Simulation summary

PBE+D3(BJ) gives Ta2MoReS8 [Cm] (remark: doubtful) an average DOS within approximately ±0.4 eV of the Fermi level of 0.247 states/eV per atom. MACE-MPA-0 (machine-learned potential) predicts that LiAgClBr [P4/mmm] ((100)-plane biaxial strain: -1.2%) has an E_strained − E_unstrained of 0.906 meV atom⁻¹ and an average in-plane normal stress (+ tensile, − compressive) of -0.548 GPa. HSE06@PBE predicts that SnZnO2 [P4mm] has a theoretical band gap of 2.23 eV. PW91 gives Ga2O2Se [I4/mmm] (remark: doubtful: it includes the strain energy of another functional's geometry) an enthalpy of formation of -0.92 eV per atom. PBEsol predicts that YInGa4Al2N8 [Pm] (uniaxial ε_[100] = +2.4%, ε⊥ = 0) has a theoretical minimum vertical band gap of 1.335 eV. PBE gives Li2MgSb2O7 [I4/mmm] (pressure: 9 GPa) a hole effective mass mh* harmonically averaged over directions of 1.820 m₀. LDA gives AuAlI4 [C2/m] (at 3 GPa) a theoretical minimum vertical band gap of 0.884 eV. LDA+SOC predicts that ThGd [Pm-3m] (remark: not the ground state) has a net spin moment of 3.53 μB per atom. PBE predicts that PbB2GeO6 [R-3] (in the unit cell of PbB2SiO6) has a mean nearest-neighbour (NN) spacing of 1.539 angstrom and a mean Ge-site bond distance (CN = 6) of 1.886 angstrom. rev-vdW-DF2 gives ordered W0.5Mo0.5S0.25Te1.75 [Pm] (uniaxial ε_[100] = +2%, ε⊥ = 0) a theoretical band gap of 0.55 eV. Experiment gives unstrained GeTe (rhombohedral, R3m) a highest zone-centre phonon of 140 cm⁻¹ (A1 mode, Raman). PBEsol predicts that α-germanium telluride (-2.4% equibiaxial strain in (0001), other strain components zero) (remark: without LO-TO splitting) has a highest phonon wavenumber at q = 0 (without LO–TO splitting) of 121 1/cm. r2SCAN gives Cd2MgSe3 [P3m1] (+4.5% uniaxial strain parallel to [1-100]) a hole effective mass mh* harmonically averaged over directions of 0.321 m₀. rev-vdW-DF2 predicts that Ge2SbBiTe5 [P3m1] has a conduction-band effective mass of 0.09 m₀. LDA gives ordered Ge0.25Si0.75O2 [C2/m] ((100)-plane biaxial strain: +1.5%) a theoretical band gap of 3.41 eV. PET-MAD-S 1.6 (machine-learned potential) gives Hf2MoN3 [P-3m1] an enthalpy of formation of -1.40 eV per atom. AM05 gives ordered Ta0.25Nb0.75P [Pm] (uniaxial ε_[001] = +1%, ε⊥ = 0) an average DOS within approximately ±0.2 eV of the Fermi level of 0.717 states/eV per atom. LDA predicts that InP (indium phosphide) ((001)-plane biaxial strain: -1%) has an E_strained − E_unstrained of 1.495 meV atom⁻¹ and an average in-plane normal stress (+ tensile, − compressive) of -0.971 GPa. PBEsol gives MnVAs2Br2 [Pm] (+3% shear deformation between [010] and [001]) (remark: doubtful) an average DOS within approximately ±0.2 eV of the Fermi level of 0.418 states/eV per atom and a degree of spin polarisation around EF of 7.43 %. MACE-MPA-0 (machine-learned potential) gives RhCo [P-6m2] (remark: without LO-TO splitting) a highest phonon wavenumber at q = 0 (without LO–TO splitting) of 259 1/cm. HSE06 predicts that CaPbZrTiO6 [Aem2] has a theoretical band gap of 4.10 eV. In experiments on unstrained AgTaO3 (R3c), the volume is 12.10 Å³/atom (diffraction). PBE gives defect pyrochlore silver tantalate ((110)-plane biaxial strain: +2.4%) a volume per atom of 15.0 Å^3/atom. PBE predicts that Ti4PtSi3 [Pm] (+1.5% uniaxial strain parallel to [001]) has an average DOS within approximately ±0.2 eV of the Fermi level of 0.809 states/eV per atom, an E_strained − E_unstrained of 1.121 meV atom⁻¹ and a uniaxial stress σ (positive in tension) of 1.636 GPa. GFN1-xTB (tight binding) predicts that InGaN2 [P-4m2] (+1% biaxial strain in the (001) plane, other dimensions held) has a lowest q = 0 optical phonon frequency ν_opt (minus sign if imaginary) of 104.1 1/cm. PBE predicts that LiCa2Fe2 [C2/c] has a volume per atom of 22.6 Å^3/atom. PET-MAD-S 1.6 (machine-learned potential) gives AlInN2 [P4/mmm] (on the lattice of ScInN2) a compression modulus of 127 GPa. PBE gives Li5TaS5 [C2/m] (remark: doubtful) a conduction-band effective mass of 0.42 m₀. BLYP predicts that Ti3NbSi8 [Amm2] has a volume per atom of 15.6 Å^3/atom. LDA (VWN) gives WCrSiN [Pmm2] (in the unit cell of WMoSiN) an average DOS within approximately ±0.2 eV of the Fermi level of 0.641 states/eV per atom, an avg. Fermi velocity vF of 2.400 10⁵ m/s, a degree of spin polarisation around EF of -19.85 % and a largest local magnetic moment (spin contribution) of 0.355 μB. PBE predicts that ordered Na0.5Li0.5BiO3 [R3] has a compression modulus of 86 GPa. LDA predicts that ordered AlP0.5As0.5 [R3m] ((0001)-plane biaxial strain: +1.2%) has an E_strained − E_unstrained of 3.328 meV atom⁻¹ and an average in-plane normal stress (+ tensile, − compressive) of 2.075 GPa. SevenNet-0 (machine-learned potential) gives Mn3Co2Ni [P-3m1] a volume per atom of 12.4 Å^3/atom. MACE-MPA-0 (machine-learned potential) predicts that Ba2ZnOsO6 [Fm-3m] (at 3 GPa) has a volume per atom of 13.6 Å^3/atom.